With GGA-PBEsol, we obtain for Li1 Pd3 [Pm-3m] an average volume per atom of 13.9 Å^3/atom. With r²SCAN, we obtain for Na2Mo5O16 [Fmm2] an average volume per atom of 13.0 Å^3/atom. With r²SCAN, we obtain for Mo4CrGeB2 [I4/mcm] (no spin) an average volume per atom of 12.3 Å^3/atom. With r²SCAN, we obtain for Np1 Tc2 [I4₁/amd] an average volume per atom of 18.1 Å^3/atom. With r²SCAN, we obtain for C1 Hf3 In1 [Pm-3m] an average volume per atom of 18.2 Å^3/atom. With r2SCAN+rVV10, we obtain for RbCrCl3 [P21/c] an average volume per atom of 25.6 Å^3/atom. Calculations on Cl1 N1 O1 [Pnma] with HSE06+D3 yield an average volume per atom of 21.4 Å^3/atom. With HSE, we obtain for Li2CuO2 [Immm] an average volume per atom of 9.7 Å^3/atom. In the lab, Li2CuO2 (Immm) shows a volume of 9.62 Å³/atom (diffraction).